DFT results

PBE run on orthorhombic Pu1 Sc4 (Amm2) finished: calculated band gap E_g = 0.0 eV
HSE06 run on rhombohedral cesium dichlorobromide (R-3m) finished: calculated band gap E_g = 3.6 eV
PBE run on ZrIrSb (F-43m) finished: calculated band gap E_g = 1.4 eV [lab value: optical gap 1.9 eV (diffuse reflectance)]
r2SCAN run on γ′-Fe4C (Pm-3m) finished: calculated band gap E_g = 0.0 eV
HSE06 run on monoclinic B2 H1 Li1 O4 (P2_1) finished: calculated band gap E_g = 9.0 eV
DD-r²SCANH run on monoclinic Al1 Ca1 F1 O4 Si1 (C2/c) finished: calculated band gap E_g = 9.5 eV
HSE06 run on Na2PtH6 (Fm-3m) finished: calculated band gap E_g = 4.6 eV
HSE06 run on orthorhombic Ca1 N3 Nb1 Sr2 (Cmcm) finished: calculated band gap E_g = 1.6 eV
HSE06 run on α-sodium hydroxide finished: calculated band gap E_g = 4.9 eV
HSE06 run on trigonal Be2 Ca1 P2 (P-3m1) finished: calculated band gap E_g = 1.4 eV
HSE06 with spin-orbit coupling run on cubic Cl6 Cs2 Th1 (Fm-3m) finished: calculated band gap E_g = 6.3 eV
r²SCAN+rVV10 run on cubic As1 S4 Tl3 (I-43m) finished: calculated band gap E_g = 1.5 eV [lab value: As1 S4 Tl3 (Pnma): band gap 1.8 eV]
r²SCAN+rVV10 run on orthorhombic Ba1 S3 Si1 (P2_12_12_1) finished: calculated band gap E_g = 3.3 eV
HSE06 run on SrAgP (I41md) finished: calculated band gap E_g = 0.6 eV
r2SCAN run on orthorhombic Co1 La1 Ni4 (Cmmm) finished: calculated band gap E_g = 0.0 eV
HSE06 run on orthorhombic I1 Te1 Y1 (Pmmn) finished: calculated band gap E_g = 2.1 eV
HSE06 run on Ba3NF3 (Pm-3m) finished: calculated band gap E_g = 1.6 eV
PBEsol run on NaBO2 (R-3c) finished: calculated band gap E_g = 4.1 eV
HSE06 run on orthorhombic Hg3 Rb2 Te4 (Ibam) finished: calculated band gap E_g = 1.9 eV
HSE06 run on tetragonal Ba1 Cu2 O2 (I-42d) finished: calculated band gap E_g = 3.0 eV
HSE06 run on rhombohedral Cl1 H5 Y2 (R3m) finished: calculated band gap E_g = 1.5 eV
PBE run on WSe2 (P31m) finished: calculated band gap E_g = 0.6 eV [lab value: WSe2 (2H): band gap 1.2 eV (bulk)]
HSE06 run on CsCu2Cl3 (Cmcm) finished: calculated band gap E_g = 3.4 eV [lab value: CsCu2Cl3 (Cmcm): optical gap 4.33 eV (film, 90 K, optical absorption)]
r²SCAN+U run on trigonal Mn2 O12 Pr1 Sb3 (P3) (remark: 4f levels left out) finished: calculated band gap E_g = 1.9 eV
PBE run on Ce2ScCo6 (P-3m1) finished: calculated band gap E_g = 0.0 eV
HSE06 run on monoclinic Hg5 I2 O4 (C2/m) finished: calculated band gap E_g = 2.4 eV
r2SCAN run on hexagonal Bi2 Pd3 (P-6m2) finished: calculated band gap E_g = 0.0 eV
r²SCAN+D4 run on triclinic F3 H2 P1 (P1) finished: calculated band gap E_g = 6.9 eV
HSE06 run on bazirite (barium zirconium silicate) finished: calculated band gap E_g = 6.5 eV
r2SCAN run on triclinic F3 O3 P1 Sr2 (P-1) finished: calculated band gap E_g = 6.0 eV
r²SCAN+rVV10 run on rhombohedral Br2 Gd2 N1 (R-3m) finished: calculated band gap E_g = 0.0 eV
HSE06 run on tetragonal Cu1 Li1 N4 P2 (I-4) finished: calculated band gap E_g = 3.2 eV